B33 ZrPd by HSE06 => near-Fermi-level density of states (DOS, window half-width ≈ 0.2 eV) 0.428 states/eV per atom, average band velocity magnitude at E_F 3.894 10⁵ m/s
tetragonal HfTiAg2 (P4mm) by PBEsol => lowest zone-center optical phonon frequency (negative if imaginary) 122.0 cm-1, ρ_ph(300 K) in the ab plane 14.59 uOhm cm, phonon-limited resistivity along the c axis at room temperature 21.39 uOhm cm, λ_ep 0.243, mean free path of electrons at room temperature 8.443 nm
tetragonal GeSe2 (I-42d), (110) biaxial strain, ε = -1.5% by PBEsol => volume 26.5 A^3/atom
tetragonal Zr2Cu2GeSiSb2 (P-4m2) by PBEsol => stiffness matrix element C33 128.6 GPa, stiffness matrix element C44 57.20 GPa, Poisson's ratio (Voigt–Reuss–Hill average) 0.296, polycrystalline P-wave velocity 4.965 km/s, polycrystalline transverse sound velocity 2.673 km/s, θ_D from the mean sound velocity 339.5 K
monoclinic K2NaInI4 (P2/m), uniaxial strain ε = +0.75% along [010] by PBEsol => lowest zone-center optical phonon frequency (negative if imaginary) 25.37 cm-1, mean high-frequency relative permittivity 3.832, n_avg (long-wavelength limit, mean over directions) 1.958
hexagonal Mo2SnN (P6_3/mmc) by HSE12s => volume 14.5 A^3/atom
MgTiIrGa (F-43m) by LDA (remark: without LO-TO splitting) => top zone-centre optical mode 345 cm-1
cubic Cs2NaScH6 (Fm-3m) by PBEsol => hole eff. mass (directional harmonic avg.) 0.998 m_0, Hill shear modulus 14.79 GPa, VRH-averaged elastic modulus E 35.92 GPa, stiffness matrix element C11 33.94 GPa, stiffness matrix element C12 14.43 GPa
hexagonal HfSi2 (P6_422) by r²SCAN => volume 16.0 A^3/atom; vs lab value: HfSi2 (Cmcm): volume 16.23 Å³/atom (diffraction)
tetragonal Cd4HgTe5 (I-4) by PET-OMAD-S (machine-learned potential) => stiffness matrix element C44 18.67 GPa, Poisson's ratio (Voigt–Reuss–Hill average) 0.357, polycrystalline P-wave velocity 3.035 km/s, polycrystalline transverse sound velocity 1.431 km/s, θ_D from the mean sound velocity 147.6 K
monoclinic Mg5CdO6 (P2/m) by r²SCAN => mass per unit volume 4.581 g/cm³, ⟨d_NN⟩ 2.109 angstrom, a-axis lattice constant 5.276 angstrom, lattice parameter b 3.032 angstrom, c-axis length 7.477 angstrom, lattice angle β of the conventional cell 90.08 °
orthorhombic RbYLuF7 (Amm2) by r²SCAN+D3(BJ) => ΔE_f -4.19 eV/atom
monoclinic La2Lu2PSbBi2 (P2/m) by PBEsol => polycrystalline transverse sound velocity 2.028 km/s, θ_D from the mean sound velocity 217.6 K
MgMn5SSe5 (Cm), on the lattice of Ca5MgSSe5 by LDA => largest local spin magnetic moment μ_spin 4.305 μB
Y2CrN (R-3m) by HSE12s => volume 21.0 A^3/atom
orthorhombic Fr3CsPt2H4 (Amm2) by HSE06 => computed band gap 2.06 eV
cubic LiZnGe (F-43m) by SevenNet-l3i5 (machine-learned potential) => lowest zone-center optical phonon frequency (negative if imaginary) 39.83 cm-1
trigonal Cd4Be2STe5 (P3m1) by PET-OMAD-S (machine-learned potential) => lowest zone-center optical phonon frequency (negative if imaginary) -88.56 cm-1
monoclinic TiO2 (C2/m) by PBEsol (remark: without LO-TO splitting) => top zone-centre optical mode 789 cm-1; vs lab value: TiO2 (rutile, P42/mnm): highest zone-centre phonon 826 cm⁻¹ (Raman)
tetragonal MnFeAuAl3 (I4/mmm) by PBEsol+DMFT => max. long-lived d moment (PM state) 1.621 μB, maximum instantaneous local moment of a d shell 2.347 μB, QP mass enhancement 2.411
hexagonal ScHBrI (P6_3mc) by r²SCAN+D3(BJ) => lowest zone-center optical phonon frequency (negative if imaginary) 17.12 cm-1
YIn2S3 (P-3m1) by TM => ΔE_f -1.08 eV/atom
cubic Ca2AuAs (Fm-3m) by vdW-DF3-opt2 => volume 23.2 A^3/atom
trigonal GaAl5N5P (P3m1) by MACE-MPA-0 (machine-learned potential) => Hill shear modulus 77.27 GPa, VRH-averaged elastic modulus E 197.8 GPa, stiffness matrix element C11 257.6 GPa, stiffness matrix element C12 99.14 GPa, stiffness matrix element C13 93.08 GPa, stiffness matrix element C33 263.5 GPa